Calculated properties

Crystal	Symmetry	System	Method	Remark	Result	measured
TaAl3	Cmmm, no. 65	point defect W_Ta, 1 out of 9	DFT-r2SCAN	-	density of states N(E) averaged over approximately E_F ± 0.4 eV 0.446 states/eV per atom	-
ScAlN2	R-3m, no. 166	(10-10)-oriented surface, 3.5 Å slab	DFT-HSE06	-	computed band gap 2.3 eV	-
monoclinic ZrO2	-	-	DFT (LDA)	-	a 5.081 Å; unit-cell edge length b 5.180 Å; c 5.234 Å; density 6.024 g cm⁻³; average nearest-neighbour interatomic distance 2.071 Å; lattice angle β of the conventional cell 99.46 deg	a = 5.145, b = 5.208 Å (monoclinic (baddeleyite), on the paper's own axes), density 5.7 g/cm³ (monoclinic, given as specific gravity)
TiRhCoAl	P4mm, no. 99	(110)-oriented surface, 4.2 Å slab	DFT-PBEsol	-	density of states N(E) averaged over approximately E_F ± 0.2 eV 0.774 states/eV per atom	-
W2Cr2CN	P4mm, no. 99	point defect V_W^{0} (next to 4 C and 1 N), 24-atom supercell	DFT-PBE	-	density of states N(E) averaged over approximately E_F ± 0.4 eV 0.494 states/eV per atom	-
CaAg4Bi2	R-3m, no. 166	(10-10)-oriented surface, 5.6 Å slab	DFT-PBE	-	average nearest-neighbour interatomic distance 2.940 Å; distance between the top and bottom atomic planes of the slab 5.731 Å; shortest interatomic distance 2.802 Å	-
Li2NbBiO6	R-3	-	DFT-PBEsol	-	m_h* (harmonic average over directions) 2.133 m₀; modulus of rigidity (Hill average) 76.86 GPa; polycrystalline Young's modulus (Hill) 192.0 GPa; elastic stiffness coefficient c11 227.7 GPa; elastic stiffness coefficient c12 57.13 GPa	-
W2S3Se	Cm	sheet, 1 layer	DFT-HSE06	doubtful	E_vac − E_CBM 3.3 eV	-
HfZrO4	P21, no. 4	(001)-oriented surface, 5.2 Å slab	PBE0@PBE	-	E_vac − E_CBM 1.0 eV	-
α-GeTe	R3m, no. 160	point defect Al_Ge, 1 out of 16	DFT-PBEsol	-	a 4.144 Å; c 10.39 Å; mean distance between the dopant and its 3 nearest neighbours 2.825 Å; change in average atomic volume -0.964 %	-
KRb5F6	C2/m, no. 12	-	DFT-PBEsol	-	density 3.736 g cm⁻³; average nearest-neighbour interatomic distance 2.741 Å; a 6.813 Å; unit-cell edge length b 11.80 Å; c 6.809 Å; lattice angle β of the conventional cell 109.5 deg	-
Ni2P	P-62m, no. 189	point defect V_Ni^{0} (4-fold site), 27-atom supercell	DFT-PBEsol	-	density of states N(E) averaged over approximately E_F ± 0.4 eV 0.541 states/eV per atom	-
Zr2CN	R-3m	O substituting for N, 1 in 7	DFT-r2SCAN	-	density of states N(E) averaged over approximately E_F ± 0.4 eV 0.244 states/eV per atom	-
FeB-type MnB	Pnma, no. 62	-	DFT-PBEsol	-	average volume per atom 8 Å³ per atom	volume 8.59 Å³/atom (300 K, diffraction)
Mo3ReS8	Pmm2, no. 25	-	rev-vdW-DF2	-	density of states N(E) averaged over approximately E_F ± 0.4 eV 0.247 states/eV per atom	-
orthorhombic perovskite SrZrO3	Pnma, no. 62	(100)-oriented surface, 11.8 Å slab	DFT-PBEsol	-	E_vac − E_CBM 2.3 eV	-